Calculated properties

a hexagonal Ni6Si4Tm(30-31) slab (P-6m2) (nonmagnetic calculation) was studied in r²SCAN, where its surface formation energy equals 1.89 J/m².
Within HSE06, orthorhombic iron silicon sulfide (Fe2SiS4) (Pnma) is found to have a calculated energy band gap of 2.26 eV. Experiment gives it a band gap of 1.54 eV (direct).
Within r²SCAN+U, CaNb4VO12 (P1) is found to have an E_f of -2.98 eV/atom.
Within strained cells' stresses (r²SCAN), BiRuTe (P21/c) (temperature: 600, bands: hse06, carriers: electrons, doping: 19) is found to have a longitudinal modulus used as AMSET input of 199 GPa.
kotulskite (palladium monotelluride) was studied in G0W0 from r²SCAN, where its τ_e at 2 eV (G₀W₀) equals 3.3 fs, its inelastic mean free path (IMFP) of 2 eV electrons from G₀W₀ equals 1.6 nm, its inelastic mean free path (IMFP) of 5 eV electrons from G₀W₀ equals 2.4 nm, its G0W0 hole lifetime at 2 eV equals 6.9 fs and its hot-hole inelastic mean free path λ_h at 2 eV from one-shot GW equals 2.76 nm.
cubic Mg3Ni2Ti (Fd-3m) was studied in r²SCAN with the coupling to phonons, where its linear specific heat coefficient γ_el (r2SCAN, incl. any SOC correction) equals 7.46 mJ/(mol K²).
The (021) surface of LiMnVO4 (Cmcm) was studied in r²SCAN+U, where its surface formation energy equals 0.74 J/m².
Within r²SCAN, orthorhombic AuK3Si4 (Pmmn) is found to have a net magnetic moment μ of 0.00 μ_B/atom.
tetragonal ordered Hg0.75Zn0.25Te (I-42m) was studied in Boltzmann equation in the hybrid HSE06, where its off-diagonal fraction κ_OD/κ_L at 300 K from phonon Boltzmann transport at the HSE06 level equals 8.67 % and its mean ratio of phonon linewidth to phonon frequency at 300 K from the Boltzmann equation with HSE06 force constants equals 6.19 %.
stannite-type Cu2SiTe4Zn was studied in HSE06 with independent particles, where its electronic dielectric constant ε_∞ (HSE06, IPA) equals 8.79 and its α_HSE06(248 nm) equals 105.04 per μm.
tetragonal ordered CaTe0.75S0.25 (P-4m2) was studied in a fit to the RPA's screening (on r²SCAN's bands), where its screening parameter equals 1.13 Å⁻¹.
Within HSE06, monoclinic calcium orthotellurate (Ca3TeO6) (P2_1/c) is found to have a largest principal value of the lattice thermal conductivity tensor at 300 K (HSE06, phonon BTE) of 3.12 W m-1 K-1.
orthorhombic MoN4Zn3 (Pmn2_1) was studied in AMSET without the carriers' screening of phonons (r²SCAN's bands fitted to HSE06's, with spin-orbit coupling), where its μ_p at 900 K from AMSET equals 2 cm²/(V s), its peak thermoelectric power factor (PF) for holes calculated with AMSET at 900 K equals 3.9 μW/(cm K²), its S (AMSET, p = 10¹⁹ cm⁻³, T = 900 K) equals 496 μV K⁻¹, its ZT_max (p-type, T = 900 K, κ_ph assumed) equals 0.30, its μ_h (AMSET, 900 K, second-best axis) equals 2 cm²/(V s) and its Fröhlich scattering rate for holes in the pristine material at 900 K equals 350.8 per ps.
a tetragonal Be2GeP4Sn(101) slab (I-4) was studied in r²SCAN, where its surface formation energy equals 1.05 J/m².
triclinic Al2O11Sn4 (P-1) was studied in r²SCAN+rVV10, quasi-harmonic to first order, where its r²SCAN orientation-averaged coefficient of linear thermal expansion at 300 K equals 2.7 10⁻⁶/K, its average linear thermal expansion coefficient from 300 to 1000 K calculated with r2SCAN equals 4.0 10⁻⁶/K, its r2SCAN Grüneisen parameter γ at 300 K equals 0.52 and its α_V B_T (300 K, r²SCAN) equals 1.24 MPa/K.
a 2H-LiNbSe2(0001) slab was studied in r²SCAN+rVV10, where its VBM depth below vacuum equals 2.27 eV.
rutile germanium dioxide (P4_2/mnm) was studied in r²SCANh, where its E_f equals -1.83 eV/atom. Experimentally, GeO2 (P42/mnm) has a formation enthalpy of -2.004 eV/atom (298.15 K).
YAuZn11 (C2/m) was studied in r²SCAN, where its net magnetic moment μ equals 0.00 μ_B/atom.
B1 strontium oxide was studied in r²SCAN+rVV10, where its net magnetic moment μ equals 0.00 μ_B/atom.
Within r²SCAN, an orthorhombic C4N6(111) slab (Cmce) is found to have a surface formation energy of 0.07 J/m².
Within a photodiode's simulation (drift-diffusion, with HSE06's gap and AMSET on r²SCAN's bands), barium tetragermanate-type BaO9Si4 (P321) (remark: for evenly absorbed light, since the calculation absorbs none) is found to have a photodetector bandwidth of 0.27 GHz and a saturation photocurrent density of 65.9 A/cm².
Within PBEsol, YNi2B2C (I4/mmm) is found to have an E_f of -0.56 eV/atom.
tetragonal As2Ni7Zn (I4/mmm) was studied in r²SCAN, where its ratio of the two largest principal plasma energies (smaller/larger) equals 0.83, its solar-weighted absorptance of a planar surface equals 36 %, its light transmittance τ_v of a layer of thickness 10 nm under daylight illumination equals 27 %, its LSPR quality factor −ε′/ε″ (λ = 350 nm) equals 0.23, its R at 350 nm equals 47 % and its reflectance difference between polarizations at 350 nm equals 0 points.
Within an independent-particle absorption spectrum (r²SCAN, shifted to HSE06's gap), orthorhombic Ba2O5Sc2 (Pbam) is found to have a calculated absorption onset relative to the band gap of 0.60 eV, a birefringence at 589 nm of 0.021 and a 589 nm refractive index of 2.01.